DFT results

Formula; Space group; Case; Method; Remark; Result; experiment
TaNb2Mo3; P4/mmm; (110) surface, 4.5 Å film; r2SCAN+SOC; -; workfunction 4.49 eV; -
stannite-type Cu2HgGeS4; -; substitutional niobium on the mercury site, 1 in 5; SOGGA; doubtful: it includes the strain energy of another functional's geometry; substitution energy 0.32 eV; -
Sc4Pd4SnPb; P4/m, no. 83; -; HSE06; -; E_form -0.99 eV per atom; -
MgRh2Zn3Si2; P3m1, no. 156; substitutional arsenic on the silicon site (site 1 of 2), 1 in 8; BEEF-vdW; -; DOS near EF (about ±0.4 eV) 0.213 states/eV per atom; -
MgScCu2; Fm-3m, no. 225; substitutional cadmium on the magnesium site, 1 in 8; PBEsol+SOC; -; DOS near EF (about ±0.4 eV) 0.625 states/eV per atom; -
Ga8N3P3Sb2; P1; Si substituting for N (site 3 of 3), 1 in 6; PBEsol; -; DOS near EF (about ±0.4 eV) 0.137 states/eV per atom; -
CdCl2; R-3m, no. 166; 2D sheet, 1 layer; rev-vdW-DF2; -; energy of cleavage 0.19 J m⁻²; -
Fr2VOF5; I4mm, no. 107; -; HISS+SOC; -; theoretical band gap 5.64 eV; -
Ga6P2AsSb3; P1; neutral Ga vacancy (site 3 of 6), 24-atom cell, from the pure elements; r2SCAN-L; doubtful: it includes the strain energy of another functional's geometry; formation enthalpy 2.52 eV; -
RbICl; Cmcm, no. 63; -; r2SCAN; -; E_form -1.44 eV per atom; -
NbPt; Pmma; -; LDA; -; theoretical band gap 0.00 eV; NbPt (phase not stated): band gap 0 eV (a metal, no gap)
4H-Ge; P6_3/mmc, no. 194; substitutional lithium (site 1 of 2), 1 in 32; r2SCAN+rVV10; doubtful; substitution energy 1.62 eV; -
RbAg2FeV2O8; P-3; -; vdW-DF-C09; not the ground state; max. atomic spin moment ms 3.890 μB; ordered moment 3.3 μB (for Fe, 1.5 K, neutron powder diffraction)
MnFe4PtNi2; Cm; (010) surface, 4.1 Å film; HSE06; doubtful: it includes the strain energy of another functional's geometry; surface energy γ 1.75 J m⁻²; -
AuInTe2; P2_1, no. 4; substitutional arsenic on the tellurium site (4-fold site), 1 in 16; PBEsol; -; "length of lattice vector a 6.521 Å; unit cell dimension b 4.440 Å; cell parameter along the c axis 7.745 Å; mean dopant–neighbour distance over the 4 closest atoms 2.628 Å; lattice volume change on a per-atom basis -1.743 %"; -
CoZnSb; F-43m, no. 216; -; LDA; -; DOS near EF (about ±0.4 eV) 0.759 states/eV per atom; -